Calculated properties

Task: estimate the PBE result for rhombohedral ordered Hf0.5Zr0.5W0.5Mo1.5 (R3m) ((0001) in-plane biaxial strain of +3%, no out-of-plane cell relaxation).
Answer: calculated band gap 0.00 eV

Q: What does SevenNet-l3i5 (machine-learned potential) give for tetragonal ordered PbHf0.5Ti0.5O3 (P4/mmm)?
A: The elastic stiffness constant C44 is 75.49 GPa.

Task: estimate the GLLB-SC result for 8H-SiC ((0001) in-plane biaxial strain of +2%, no out-of-plane cell relaxation).
Answer: calculated band gap 2.95 eV
As measured, unstrained SiC (8H, P63mc) has a band gap of 2.86 eV (indirect, exciton gap).

Q: What does MACE-MPA-0 (machine-learned potential) give for orthorhombic Rh5Ti3 (Pbam) (shear strain of +2.25% between the [100] and [001] directions)?
A: The ΔE vs. the undeformed cell is 2.050 meV atom⁻¹ and the shear stress is 1.990 GPa.

Task: estimate the PBEsol result for monoclinic PbSi2Ge3 (Cm) (biaxial ε_∥ = +0.75%, (100) plane).
Answer: density of electronic states g(E) within roughly 0.4 eV on either side of the Fermi level 0.131 states/eV per atom, ΔE vs. the undeformed cell 0.860 meV atom⁻¹ and ⟨σ_∥⟩ (tension positive) 0.757 GPa

Q: What does SCAN give for hexagonal Mg3S2Se (P-6m2)?
A: The calculated band gap is 2.58 eV.

Q: What does PET-OMat-S (machine-learned potential) give for AlB2-type VB2 (P6/mmm) (ε = +1.6% along [1-100], all other strain components zero) (remark: without LO-TO splitting)?
A: The maximum zone-center phonon frequency (no LO-TO splitting) is 895 1/cm.

Q: What does PBE give for rhombohedral NbMoCN (R3m) (P = 6 GPa)?
A: The density of electronic states g(E) within roughly 0.2 eV on either side of the Fermi level is 0.383 states/eV per atom and the mean Fermi velocity ⟨v_F⟩ is 5.322 10⁵ m/s.

Q: What does LDA give for rhombohedral ordered SnS1.25Se0.75 (R3m) (ε = -2.25% along [1-100], all other strain components zero) (remark: doubtful: the gap is so narrow that the bands may be inverted)?
A: The hole effective mass m_h* harmonically averaged over directions is 0.608 m0.

Task: estimate the LDA result for rhombohedral SnCdF6 (R-3) (biaxial ε_∥ = +1.5%, (0001) plane) (remark: doubtful: it relaxed to a cell whose proportions differ from the given one's by over 8%).
Answer: average volume per atom 13.4 Å3/atom
In experiments on unstrained SnCdF6 (R-3), the volume is 15.06 Å³/atom (diffraction).

Q: What does PET-MAD-S 1.6 (machine-learned potential) give for In4GaAlP6 (Cm) (+3% uniaxial strain along [100], other dimensions held)?
A: The ΔE vs. the undeformed cell is 6.949 meV atom⁻¹ and the σ (uniaxial, tension positive) is 3.082 GPa.

Task: estimate the PBE result for monoclinic Zn2CdTe3 (Cm) (Cm-type order, 44% pairs of dissimilar atoms).
Answer: m_e* 0.07 m0

Q: What does SevenNet-l3i5 (machine-learned potential) give for monoclinic HgAgAsTe3 (Cc)?
A: The minimum optical phonon frequency ω_min at the Γ point (imaginary modes negative) is 19.94 1/cm.

Q: What does PBE give for a nanosheet of VTe2 (+2.25% in-plane uniaxial strain perpendicular to the shortest lattice vector, other dimensions fixed)?
A: The maximum spin magnetic moment on a single atom is 1.094 Bohr magnetons, the ΔE vs. the undeformed cell is 2.368 meV atom⁻¹ and the uniaxial membrane stress (negative in compression) is 0.764 N/m.

Task: estimate the PBEsol result for cubic NiSi2 (Fm-3m).
Answer: cell length a 5.390 Å, density 4.873 g/cc and average nearest-neighbor distance 2.334 Å
As measured, it has a = 5.406 Å (cubic Fm-3m, diffraction) and a density of 4.83 g/cm³.

Q: What does PBE+U give for triclinic Sb4CoNi3O12 (P-1)?
A: The average volume per atom is 11.9 Å3/atom.

Q: What does PBE give for a sheet of BiSbGa2Te6?
A: The calculated minimum vertical band gap is 0.542 eV.

Task: estimate the optB88-vdW result for Sn4ZrSe10 (P-3m1).
Answer: m_e* 0.42 m0

Task: estimate the r²SCAN result for SrSn2 (P6/mmm) (remark: doubtful).
Answer: mean Fermi velocity ⟨v_F⟩ 7.151 10⁵ m/s

Task: estimate the PW91 result for tetragonal ordered Ca0.5Sr0.5SnO3 (P4/mmm).
Answer: average volume per atom 13.5 Å3/atom

Task: estimate the r²SCAN result for orthorhombic ordered In0.5Al0.5As0.25Sb0.75 (Imm2) (P = 1 GPa).
Answer: average volume per atom 24.5 Å3/atom

Task: estimate the CHGNet 0.3.0 (machine-learned potential) result for tetragonal ScLaCoO4 (I4mm).
Answer: average volume per atom 12.5 Å3/atom

Q: What does SevenNet-0 (machine-learned potential) give for monoclinic HfMgO3 (C2/m)?
A: The average volume per atom is 13.2 Å3/atom.

Q: What does optB88-vdW give for rhombohedral AlGa2LuSe6 (R3)?
A: The heat of formation is -0.90 eV per atom.

Task: estimate the PBEsol result for 3R-InAgO2 (biaxial ε_∥ = +0.5%, (0001) plane).
Answer: out-of-plane strain ε_⊥ for the (0001) orientation -0.286 %

Task: estimate the revPBE result for cubic PbGe (F-43m).
Answer: average volume per atom 34.1 Å3/atom

Q: What does r²SCAN give for a nanosheet of GeSe2 (in-plane strain: +1.6%, biaxial)?
A: The average nearest-neighbor distance is 2.578 Å, the height difference Δz between the highest and lowest atoms is 2.951 Å, the shortest center-to-vertex distance in the Se coordination polyhedron is 2.578 Å and the longest center-to-vertex distance in the Se coordination polyhedron is 2.578 Å.

Q: What does PBEsol give for RuCo2NiSi8 (P4/mmm)?
A: The average volume per atom is 13.2 Å3/atom.

Q: What does WC give for rutile VO2 (P4_2/mnm)?
A: The magnetization M is 0.33 μ_B/atom.

Task: estimate the r²SCAN result for cubic CaB6 (Pm-3m) (same cell size and shape as LaB6) (remark: doubtful: differences from other cells or methods may come from unequal k-meshes, smearings or other settings).
Answer: minimum optical phonon frequency ω_min at the Γ point (imaginary modes negative) 128.3 1/cm

Task: estimate the PBEsol result for trigonal TiWCN (P-3m1) (biaxial ε_∥ = -0.75%, (0001) plane).
Answer: average volume per atom 10.0 Å3/atom

Task: estimate the PBE result for rhombohedral ordered In0.5Ga0.5As0.5Sb0.5 (R3m).
Answer: average volume per atom 29.8 Å3/atom